paraelectric CsH2PO4
functional: HSE06+D3
Debye temperature: 254 K

Cr23C6 (Fm-3m)
functional: HSE
atomic volume: 12.0 Å^3/atom
measured: volume 10.41 Å³/atom (diffraction)

rock-salt BaS (Fm-3m)
functional: r2SCAN+D3
compression modulus: 46 GPa
measured: bulk modulus 55.1 GPa (high-pressure X-ray diffraction)

1T-CrTe2
functional: optB86b-vdW
atomic volume: 25.3 Å^3/atom

tetragonal Mo5Si3 (I4/mcm)
functional: r2SCAN+rVV10
atomic volume: 14.1 Å^3/atom
measured: volume 14.17 Å³/atom (diffraction)

Li2In2SiSe6 (Cc)
functional: RPBE
formation energy from the elements: -0.73 eV/atom

spinel CdCr2Se4 (Fd-3m)
functional: rev-vdW-DF2
formation energy from the elements: -0.53 eV/atom

rock-salt EuSe (Fm-3m)
functional: HSE
remark: without LO-TO splitting
highest phonon wavenumber at q = 0 (without LO–TO splitting): 119 cm⁻¹
measured: zone-centre TO phonon 127.8 cm⁻¹ (cubic, 300 K, IR measurement)

EuIG (Eu3Fe5O12)
functional: BLYP
unit-cell parameter a: 12.707 Å
measured: a = 12.498 Å (garnet)

Li2GeO3 (Cmc2_1)
functional: r2SCAN+rVV10
unit-cell parameter a: 9.548 Å
unit cell dimension b: 5.423 Å
unit-cell edge length c: 4.832 Å
measured: a = 9.634, b = 5.481, c = 4.843 Å (diffraction, on the paper's own axes)

TiBr2 (P-3m1)
functional: HSE06+D3
spin magnetic moment μ_S on the titanium atom: 1.56 μB

spinel MnCr2S4 (Fd-3m)
functional: r2SCAN0
formation energy from the elements: -1.29 eV/atom

triclinic RuP4, structure relaxed at the r²SCAN level
functional: HSE06 with spin-orbit coupling
calculated direct gap E_g^dir: 2.13 eV
measured: band gap 0.64 eV (h, triclinic, powder, 400 to 550 K, thermal gap, twice the resistivity activation energy, resistivity vs temperature)

β-Nb3Br8
functional: revPBE+D3
remark: without LO-TO splitting
highest phonon wavenumber at q = 0 (without LO–TO splitting): 309 cm⁻¹
measured: highest zone-centre phonon 310 cm⁻¹ (300 K, polarized Raman scattering)

Cr5B3 (I4/mcm)
functional: AM05
atomic volume: 8.9 Å^3/atom
measured: volume 9.18 Å³/atom (diffraction)

CrSi (P213)
functional: PBE0
formation energy from the elements: 0.00 eV/atom
measured: formation enthalpy -15 kcal/mol (298 K)